Simulation summary

[r²SCAN+U] MoNb₁₇Ti₆O₃₆ (P1, No. 1): G = 79 GPa, modulus of elasticity = 205 GPa
[DFT (r2SCAN)] ScY₄N₅ (I4/m, No. 87): K_0 = 175 GPa
[hybrid DFT (HSE06)] CaGaAlSe4 (P4/nbm): computed E_gap = 3.31 eV
[r²SCAN+rVV10] Ga₄Sc₃La₂ (P2₁/c, No. 14), (110) facet: surface energy σ = 1.36 J m-2
[DFT (r2SCAN)] zinc-blende yttrium nitride: K_0 = 118 GPa
[r²SCAN+U] Ga₂Mn₃O₈ (C2/m, No. 12): G = 72 GPa, modulus of elasticity = 190 GPa
[the RPA on formation and cohesion (on r²SCAN's orbitals)] La3ScO (Pm-3m): formation energy in the random phase approximation = -1.19 eV per atom
[DFT (r2SCAN)] Ag16Cu8MoP7Se32 (P1), (001) surface: surface energy σ = 0.33 J m-2
[r²SCAN+rVV10] defect chalcopyrite CdGa2Te4 (I-4): G = 18 GPa, modulus of elasticity = 46 GPa
[DFT (r2SCAN)] HfNb2Re (Fm-3m), (100) surface: surface energy σ = 2.57 J m-2
[band alignment in G0W0 (on r²SCAN's bands)] GeSe₂ (germanium diselenide) (Fdd2, No. 43), (110) facet: IP (G0W0) = 6.93 eV, G0W0 electron affinity = 4.01 eV, CBM energy above the H⁺/H₂ redox level at pH 7 (G₀W₀) = 0.02 eV, depth of the G₀W₀ valence band maximum below the water oxidation level at pH 7 = 1.67 eV, limiting driving force for water splitting at pH 7 on the most stable surface (G0W0) = 0.02 eV
[DFT (r2SCAN)] EuPd2Al3 (P6/mmm): G = 50 GPa, modulus of elasticity = 130 GPa
[DFT (r2SCAN)] Mn₃Ta (Fm3̄m, No. 225): computed E_gap = 0.00 eV
[hybrid DFT (HSE06)] CoCd₇Hg₂₄Se₃₂ (Cm, No. 8): computed E_gap = 0.32 eV
[DFT (r2SCAN)] NbMg₂N₃ (Cmc2₁, No. 36): K_0 = 125 GPa
[a search for surface states (r²SCAN+rVV10)] GaInCu₂Te₂Se₂ (C2, No. 5) (remark: may differ on a face or cut of like energy): computed in-gap extent of unoccupied surface states below the bulk CBM = 0.00 eV, computed intrusion of filled surface bands into the bulk gap = 0.00 eV, computed energy range of the band gap covered by surface states = 0.00 eV
[the study of adsorption in HSE06+D4 (starting from r²SCAN's structures)] MoVFeO₇ (P1̄, No. 2), (010) facet: H₂O adsorption energy (HSE06+D4) = -0.69 eV, NH₃ adsorption energy (HSE06+D4) = -1.06 eV, adsorption energy of H₂O relative to that of NH₃ at the HSE06-D4 level = 0.37 eV
[DFT (PBEsol)] Pd7Se2 (P21/c): V/N = 15.3 Å3/atom; vs lab value: volume = 15.45 Å³/atom (diffraction)
[DFT (r2SCAN)] Ba4Ru3O10 (Cmce), (010) surface (remark: on (010), next to Ba and O): dissociative chemisorption energy of H₂ with fragments on neighbouring sites at the r²SCAN level = 0.29 eV
[NEVPT2] CdBeGe₂As₄ (I4̄, No. 82): Co²⁺ ⁴T_1(F) absorption band energy = 1.06 eV, ⁴T1(P) crystal-field transition energy of divalent cobalt = 2.46 eV
[DFT (r2SCAN)] Ga₃Fe₅Ge₂ (P2₁, No. 4): total magnetic moment per atom = 0.98 μ_B/atom
[hybrid DFT (HSE06)] BiNbO₄ (bismuth niobate) (Pnna, No. 52): formation energy = -2.14 eV per atom
[DFT (r2SCAN)] SnHgCu₂S₄ (I4̄2m, No. 121): computed E_gap = 0.00 eV; vs lab value: band gap = 0.83 eV (powder, UV/Vis/NIR diffuse reflectance)
[HSEsol] CuAu-ordered GaInP₂ (P4̄m2, No. 115): formation energy = -0.39 eV per atom